Benchmark for K2LiGaF6 (Fm-3m)

Lattice constant a: calculated: DFT (PBEsol) 7.942 Å; DFT (r2SCAN) 7.925 Å; hybrid DFT (HSE06) 8.004 Å | experiment: 7.97 Å (powder X-ray diffraction)